TlAlF4 (space group P4/mmm, no. 123) by r2SCAN meta-GGA → volume 14 Å^3/atom [observed: volume = 14.36 Å³/atom (diffraction)]
RhAgCu4 (space group P4/mmm) by BEEF-vdW → density of states within about 0.2 eV of the Fermi energy 0.721 states/eV per atom
RbKTl2Br2Cl2 (space group P2/m, no. 10) by PET-MAD-S 1.6 (machine-learned potential) → G_VRH 7.27 GPa, isotropic Young's modulus in the Voigt–Reuss–Hill (VRH) scheme 19.09 GPa, highest Γ-point phonon frequency of the simulation cell 132.0 cm⁻¹, excess enthalpy over a mechanical mixture of P2/m RbKTl2Cl4 and P2/m RbKTl2Br4 10.67 meV atom⁻¹, Poisson's ratio (Voigt–Reuss–Hill average) 0.313, longitudinal sound speed in the polycrystalline material 2.464 km/s
AlCoRhNi (space group Pmmm) by HISS (remark: doubtful: it relaxed to a cell whose proportions differ from the given one's by over 8%) → density of states within about 0.2 eV of the Fermi energy 0.247 states/eV per atom, DOS spin polarization near EF -34.40 %, G_VRH 70.28 GPa, isotropic Young's modulus in the Voigt–Reuss–Hill (VRH) scheme 184.6 GPa, maximum local spin moment 2.102 μ_B, Poisson's ratio (Voigt–Reuss–Hill average) 0.313